| formula | symmetry | case | method | V/N [Å³ per atom] | observed |
|---|---|---|---|---|---|
| PbCd16Zn15Se32 | I-4m2 | - | HSEsol | 25.4 | - |
| tritin tetraoxide | P21/c | - | r2SCAN+rVV10 | 16.1 | - |
| NiHf15O32 | P1 | - | r²SCAN | 11.1 | - |
| SrLa8Ir4 | C2/m | - | r²SCAN | 35.9 | - |
| Ca2NdNbO6 | P21/c | - | r²SCAN | 13.7 | - |
| MgCo6P4 | P-6m2 | - | r²SCAN | 11.2 | volume 11.62 Å³/atom (diffraction) |
| cubic antiperovskite Ca3SnO | - | - | r2SCANh | 22.4 | volume 22.59 Å³/atom (diffraction) |
| AuTl2Sn3 | P-3m1 | - | r²SCAN | 28.2 | - |
| α-PdSn2 | - | - | r²SCAN | 21.8 | volume 21.37 Å³/atom (diffraction) |
| Ti4MoC5 | R-3m | - | r²SCAN | 10.2 | - |
| ordered ZrGe0.5Si0.5 | P-6m2 | no spin | r²SCAN | 21.9 | - |
| CaAg16Mg7Ge8O32 | I-4 | - | r²SCAN | 13.9 | - |